Computed values

[r2SCAN+rVV10] Cu3Te2 in P2_1/m, No. 11, non-spin-polarized: volume = 21 Å³/atom
[r²SCAN] Sr2HgPb in P4/mmm, No. 123: volume = 33 Å³/atom
[r2SCAN+rVV10] Al5BiP4 in Pmm2, No. 25: volume = 22 Å³/atom
[r2SCAN+U+rVV10] Ga2TiO4Se in Pnc2, No. 30: volume = 14 Å³/atom
[r²SCAN] KFe2P4 in I4/mmm, No. 139: volume = 17 Å³/atom
[r²SCAN] TiRuO4 in P-42_1m, No. 113: volume = 11 Å³/atom
[r2SCAN+rVV10] Co3Mn4SiO13(OH)3 in P1, No. 1: volume = 8 Å³/atom
[r²SCAN] Rh4O3 in P-4m2, No. 115: volume = 12 Å³/atom
[r²SCAN] δ-AuSn in P6_3/mmc, No. 194: volume = 23 Å³/atom [experiment: volume = 22.35 Å³/atom (diffraction)]
[r²SCAN] Au4ZrO4 in P1, No. 1: volume = 14 Å³/atom
[r²SCAN] ordered W0.5Mo1.5N3 in Cmcm, No. 63: volume = 11 Å³/atom
[r2SCAN+rVV10] Pd14Au8Hg20Cd19S14 in P-4m2: volume = 21 Å³/atom